Computed values

Sr4Au6GaSi in Fmm2 was studied in r²SCAN, where its V/N equals 24.9 Å3/atom. Cd3Zn5S5Se3 in P3m1, no. 156 was studied in GGA-PBEsol, where its B0 equals 66 GPa. Within GGA-PBEsol, anti-ReO3-type sodium nitride is found to have a density of states N(E) averaged over approximately EF ± 0.2 eV of 0.700 states/eV per atom and an average vF of 1.274 10⁵ m/s. Measurements on Mo (Im-3m) find a product of resistivity and mean free path of 7.7 10⁻¹⁶ Ω m² (film, 295 K, by Fuchs' model, Fuchs-Sondheimer fit of resistivity against thickness). Measurements on unstrained Mo (Im-3m) find a plasma energy of 7.46 eV (by Drude fit to optical constants). bcc molybdenum (+1.6% biaxial strain in the (110) plane, other dimensions held) was studied in WC, where its density of states N(E) averaged over approximately EF ± 0.2 eV equals 0.646 states/eV per atom, its average vF equals 7.531 10⁵ m/s, its Drude plasma energy ħω_p averaged over directions equals 8.315 eV and its ρ × λ (directional average) equals 6.281 10⁻¹⁶ Ω m². strontium pyrotantalate (Sr2Ta2O7) in C2/m, no. 12 was studied in HSE, where its ρ equals 5.497 g cm⁻³, its mean distance to the closest neighbouring atom equals 1.967 angstrom, its unit-cell parameter a equals 6.790 angstrom, its cell length b equals 10.35 angstrom, its c-axis length equals 5.702 angstrom and its conventional unit cell angle β equals 101.8 degrees. Within GGA-PBEsol, Na2AcLuS4 in P2/m, no. 10 (on the lattice of Na2AcLuSe4) is found to have a theoretical band gap Eg of 2.56 eV. Within GGA-PBEsol, Ti3Nb3Ir2 in R32, no. 155 (remark: doubtful: the average over energy may be far from the value at the Fermi level itself, and can even change the other way) is found to have a density of states N(E) averaged over approximately EF ± 0.2 eV of 0.733 states/eV per atom. Ta8Si3C in P422, no. 89 was studied in r²SCAN, where its V/N equals 15.3 Å3/atom. chalcopyrite magnesium silicon arsenide (+3% biaxial strain in the (001) plane) was studied in SevenNet-l3i5+D3(BJ) (machine-learned potential), where its V/N equals 23.2 Å3/atom. ordered Ge0.4Sn0.6 in R3m, no. 160 was studied in GGA-PBEsol, where its V/N equals 29.9 Å3/atom. Within GGA-PBEsol, LaSi2NbO8 in I-4, no. 82 is found to have a heat of formation of -2.85 eV atom⁻¹. Within GGA-PBEsol, Li6SbO5I in F-43m, no. 216 is found to have a theoretical band gap Eg of 2.25 eV. Hf2WIn in P4/mmm, no. 123 was studied in HSE, where its density of states N(E) averaged over approximately EF ± 0.2 eV equals 0.363 states/eV per atom, its average vF equals 5.833 10⁵ m/s, its Voigt–Reuss–Hill shear modulus equals 67.45 GPa, its E_Hill equals 174.1 GPa, its stiffness matrix element C11 equals 231.4 GPa and its stiffness matrix element C12 equals 106.1 GPa. Within GGA-PBEsol, Ti3MoSi2 in P-3m1 (on the lattice of Ti3MoAl2) is found to have a room-temperature resistivity of 88.7 μΩ-cm. Within GGA-PBEsol, ZrTaWMo in Pm, no. 6 is found to have a B0 of 202 GPa. In5N3As2 in R-3m was studied in PET-OMat-S (machine-learned potential), where its stiffness matrix element C44 equals 48.15 GPa, its Poisson's ratio from the Hill-averaged bulk and shear moduli equals 0.344, its vL (polycrystal) equals 4.350 km/s, its transverse sound velocity vt of the polycrystalline aggregate equals 2.121 km/s and its Debye characteristic temperature from elastic data equals 275.6 K. ordered Mg0.6Zn0.4O in I4/mmm, no. 139 (at 12 GPa) was studied in r²SCAN, where its ΔV/V0 equals -5.710 %. Cs2HgSe in Fm-3m was studied in M06-SX, where its theoretical band gap Eg equals 2.49 eV. Within GGA-PBEsol, Ca2Au2SeTeF2 in P4mm (remark: doubtful: the gap is so narrow that the bands may be inverted) is found to have a harmonic mean of the directional hole effective masses of 0.817 m_0. Within r2SCAN+SOC, Cs3Ag2Cl2Br3 in I4/mmm, no. 139 is found to have a V/N of 37.4 Å3/atom. Ca2CdSeO6 in R-3, no. 148 was studied in B3LYP, where its theoretical lowest direct band-gap energy E_dir equals 3.719 eV. Within r2SCAN+SOC, CoPdAgIn in Pmmm, no. 47 is found to have a density of states N(E) averaged over approximately EF ± 0.2 eV of 0.379 states/eV per atom, a maximum local spin moment of 1.898 μB and a magnitude of the largest atomic orbital magnetic moment of 0.066 μB. Experimentally, ZnS (phase not stated) has a formation enthalpy of -206 kJ/mol (298 K). ZnS in I4/m was studied in WC (remark: doubtful: it includes the strain energy of another functional's geometry), where its heat of formation equals -0.69 eV atom⁻¹. Within LDA, L10 MnPd in P4/mmm (+1% biaxial strain in the (001) plane) is found to have a magnetic moment of 0.00 μB/atom. RbNaZnO2 in C2/c, no. 15 was studied in r²SCAN, where its heat of formation equals -1.51 eV atom⁻¹. Ti3Nb3C4N2 in P4mm, no. 99 was studied in GGA-PBEsol, where its stiffness matrix element C33 equals 672.5 GPa, its stiffness matrix element C44 equals 167.3 GPa, its Poisson's ratio from the Hill-averaged bulk and shear moduli equals 0.226, its vL (polycrystal) equals 9.255 km/s, its transverse sound velocity vt of the polycrystalline aggregate equals 5.509 km/s and its Debye characteristic temperature from elastic data equals 834.0 K. Ag2In2Se3Te in C2 was studied in LDA (remark: doubtful: it includes the strain energy of another functional's geometry), where its heat of formation equals -0.28 eV atom⁻¹. SrAu2GeS2Se2 in C2 was studied in GGA-PBEsol (remark: doubtful), where its average high-frequency dielectric constant equals 7.836 and its polarization-averaged long-wavelength refractive index equals 2.799. Within WC, BaNi3 in R-3m, no. 166 (+2% uniaxial strain along [0001]) is found to have a density of states N(E) averaged over approximately EF ± 0.2 eV of 0.988 states/eV per atom and an average vF of 2.648 10⁵ m/s. Within GGA-PBEsol, La3Zn2Si in Cmmm (on the lattice of La3Zn2Ga) is found to have a mean distance to the closest neighbouring atom of 3.138 angstrom and a mean Si-site bond distance (CN = 8) of 3.153 angstrom. Within r2SCAN+rVV10, Hf2TiN3 in Immm is found to have a heat of formation of -1.98 eV atom⁻¹. Within HSE, BaAg2Sn2 in I4/mmm, no. 139 (+1.5% biaxial strain in the (100) plane, other dimensions held) (remark: without LO-TO splitting) is found to have a highest phonon wavenumber at q = 0 (without LO–TO splitting) of 147 cm⁻¹.